DFT results

Formula	Space group	System	experiment	Method	Remark	Result
Cd5Se3Te2	Imm2	(100) surface, 9.0 Å film	-	PBEsol+D3(BJ)	doubtful: it includes the strain energy of another functional's geometry	surface formation energy 0.52 J/m2
WAsBr	Pm	ultrathin sheet, 1L	-	PBE+D3(BJ)	-	energy of cleavage 0.83 J/m2
L12 MnPt3	Pm-3m	(111)-oriented surface, 15.6-Å-thick slab	-	r2SCAN	-	work function 5.18 eV
IrPd2NiGe2	P-4m2	-	-	LDA	-	D(E) averaged from about 0.2 eV below to about 0.2 eV above E_F 0.400 states/eV per atom
Zn4SSe2Te	P3m1	(11-20)-oriented surface, 10.0-Å-thick slab	-	LDA	-	valence band maximum below the vacuum level 5.60 eV
InBSb2	P3m1	(11-20) surface, 8.1 Å film	-	PBEsol	doubtful: the gap is so narrow that the bands may be crossed or inverted	calculated energy gap 0.09 eV
pyrite-type GeO2	-	-	GeO2 (phase not stated): formation enthalpy = -580 kJ/mol (298 K)	MACE-MPA-0 (machine-learned potential)	-	formation energy from the elements -1.56 eV per atom
MgZn2O3	P3m1	Zn-site Fe (Fe(Zn)) (site 4 of 4), Fe doping level: 8.33%	MgZn2O3 (alloy, P63mc): band gap = 3.99 eV (film, optical transmission)	BLYP	doubtful: the moment doesn't fit the electron count, so bands are partly filled on this k-mesh	calculated maximum gap around the Fermi energy 0.827 eV; calculated HOMO-LUMO gap 0.000 eV
HgZn4As3	P4/mmm	neutral Hg interstitial, 32-atom cell, from the pure elements	-	r2SCAN+rVV10	doubtful: it includes the strain energy of another functional's geometry	formation energy E_f 2.43 eV
Zr2GeSi3O12	P2	-	-	r2SCAN	-	static dielectric constant κ 6.1
Al8As7Bi	Pmm2	Al-site Si (Si(Al)) (site 4 of 6), 1 out of 16	-	PBEsol	-	unit-cell parameter a 4.067 Å; b 8.200 Å; lattice constant c 11.43 Å; mean dopant-site bond length (CN = 4) 2.454 Å; change in average atomic volume -0.352 %
ordered Ga0.5Al0.5N	Pmc2_1	Ga-site Sn (Sn(Ga)), 1 out of 8	-	revTPSS	doubtful: it includes the strain energy of another functional's geometry	substitution energy 3.03 eV
ordered SnS1.5Se0.5	Imm2	S-site P (P(S)) (site 3 of 3), 1 out of 12	-	MACE-MPA-0 (machine-learned potential)	-	substitution energy 1.65 eV
ordered AlP0.5Sb0.5	R3m	(11-20)-oriented surface, 16.6-Å-thick slab	-	PBE0@PBE	-	CBM depth below vacuum 3.73 eV
Hf3Zr2N5	Immm	neutral N vacancy (site 3 of 3), 30-atom cell	-	PBEsol	-	D(E) averaged from about 0.4 eV below to about 0.4 eV above E_F 0.305 states/eV per atom
RbKSn8P6O24	R3	-	-	HSE06	-	calculated energy gap 4.80 eV